Within GW (G0W0@PBE), wurtzite gallium(III) nitride is found to have a calculated direct gap E_g,dir of 3.267 eV. As measured, it has a band gap of 3.3 eV (0 K, direct).

tetragonal Cu2ZnGeTe4 (I-42m) (+2.4% equibiaxial strain in (001)) was studied in optB88-vdW (remark: doubtful), where its electronic density of states near the Fermi level (within about 0.2 eV) equals 0.086 states/eV per atom.

Within GGA-PBE, rhombohedral ordered AlAs0.5Sb0.5 (R3m) (uniaxial [11-20] strain of +3%, laterally clamped) is found to have a softest optical mode frequency at q = 0 (negative if unstable) of 60.52 cm⁻¹.

B4 magnesium selenide (+3% equibiaxial strain in (11-20)) was studied in MACE-MPA-0 (machine-learned potential), where its volume equals 28.0 Å³/atom.

rhombohedral ZrNb5N6 (R32) (P = 6 GPa) was studied in PET-OMat-S (machine-learned potential), where its volume equals 10.9 Å³/atom.

diamond (carbon) ([110]–[001] shear strain: +5.4%) was studied in r²SCAN, where its strain-induced change in total energy equals 30.34 meV/atom and its shear stress equals 31.75 GPa.

CaF2-type PtGa2 was studied in GGA-PBE, where its volume equals 18.2 Å³/atom. Experiment gives it a volume of 17.21 Å³/atom (diffraction).

Within PW91, cubic ZrSe2 (zirconium(IV) selenide) (Fm-3m) (remark: doubtful) is found to have an electronic density of states near the Fermi level (within about 0.2 eV) of 0.507 states/eV per atom.